Simulation summary

Formula  Symmetry  System  observed  Method  Remark  Highest-frequency Γ mode without LO–TO splitting [cm⁻¹]
GaAlP2  P3m1  on the lattice of GaAlAs2  -  DFT (LDA)  without LO-TO splitting  386
3R-molybdenum diselenide  R3m  (0001) biaxial strain, ε = +0.75%  MoSe2 (bilayer, P63/mmc): highest zone-centre phonon = 354 cm⁻¹ (few layers, 2 layers, 4 K, near-resonant Raman)  PBE+D3(BJ)  without LO-TO splitting  344
SrCaO2  P-6m2  -  -  MACE-MPA-0 (machine-learned potential)  without LO-TO splitting  467
orthorhombic NaSn2  Fmmm  -  -  DFT-PBE  without LO-TO splitting  139
Cu2InAlO4  C2/m  -0.5% biaxial strain in the (001) plane  -  DFT-PBEsol  without LO-TO splitting  714
cubic SnPb3Se4  Pm-3m  -  -  PBE+rVV10L  without LO-TO splitting  97
orthorhombic SnGeSi2O8  Pmmm  -  -  rigid-ion Morse (force field)  without LO-TO splitting  999
BiSbI6  -  sheet  -  DFT (LDA)  without LO-TO splitting  172
rhombohedral Sb  R-3m  +1.5% biaxial strain in the (0001) plane  unstrained Sb (A7 (Sb-I), R-3m): highest zone-centre phonon = 149.8 cm⁻¹ (300 K, Raman spectroscopy)  WC  without LO-TO splitting  132
rock-salt SnSe  Fm-3m  -2.4% biaxial strain in the (110) plane  -  DFT-PBE  without LO-TO splitting  51
tetragonal WO3 (tungsten trioxide)  P4/nmm  under uniaxial strain of +1% in the [110] direction  -  PET-MAD-S 1.6 (machine-learned potential)  without LO-TO splitting  999
MoP  P-6m2  -1.6% biaxial strain in the (0001) plane  unstrained MoP (P-6m2): highest zone-centre phonon = 409 cm⁻¹ (single crystal, Raman at room temperature)  DFT (LDA)  without LO-TO splitting  433
alpha-tin monoxide  P4/nmm  (001) biaxial strain, ε = +1%  -  PBE+D3(BJ)  without LO-TO splitting  434
GaSe (gallium selenide)  -  2D form  -  DFT-PBE  without LO-TO splitting  294
Ni2V2N  P4/mmm  -  -  DFT-PBEsol  without LO-TO splitting  707
trigonal Zn3S2Se  P3m1  -  -  DFT-PBEsol  without LO-TO splitting  332
HfCr2  Fd-3m  -  -  DFT-PBE  without LO-TO splitting  344
GeSc2Te4  I-4m2  -  -  PET-OMat-S (machine-learned potential)  without LO-TO splitting  217
trigonal ReRu  P3m1  -  -  PET-OMat-S (machine-learned potential)  without LO-TO splitting  213
orthorhombic PdNi3  Cmmm  -  -  MACE-MPA-0 (machine-learned potential)  without LO-TO splitting  271
SnGeO2  P4/nmm  +3% biaxial strain in the (001) plane  -  DFT (LDA)  without LO-TO splitting  520
MgZnNF  P-6m2  -3% biaxial strain in the (0001) plane, other dimensions held  -  SevenNet-0 (machine-learned potential)  without LO-TO splitting  479
rhombohedral Ru3Cu3Al2  R-3m  -  -  SevenNet-l3i5 (machine-learned potential)  without LO-TO splitting  295
tetragonal La2PN  P4/mmm  -  -  optB88-vdW  without LO-TO splitting  265